First-principles data

When cubic double perovskite OsCaBa₂O₆ is calculated with rev-vdW-DF2, the electronic DOS in a window of about ±0.2 eV centered on the Fermi energy is 0.522 states/eV per atom, the spin polarization near E_F is 68.31 % and the maximum spin magnetic moment on a single atom is 1.149 μ_B. When Al₂AsP [P3m1, trigonal] (P3m1 order with 17% unlike pairs) is calculated with DFT-LDA, the formation enthalpy is -0.53 eV/atom. We ran DFT (r2SCAN) on cubic SnMg₂ (at 3 GPa) (remark: without LO-TO splitting) and found that its ω_max(Γ) is 247 cm-1. As measured, SnMg2 (antifluorite, Fm-3m) at ambient pressure has a highest zone-centre phonon of 221 cm⁻¹ (ceramic, 300 K, Raman spectroscopy). We ran hybrid DFT (HSE06) on a sheet of Ge4SSeTe2 and found that its theoretical band gap is 1.12 eV.